Calculated properties

Formula; Space group; Functional; Mean atomic volume [A^3/atom]; lab value
hexagonal La₂In; P6₃/mmc, #194; r²SCAN; 32.9; -
zinc telluride (ZnTe); -; PET-OMat-S+D3(BJ) (machine-learned potential); 28.2; volume = 28.22 Å³/atom (diffraction)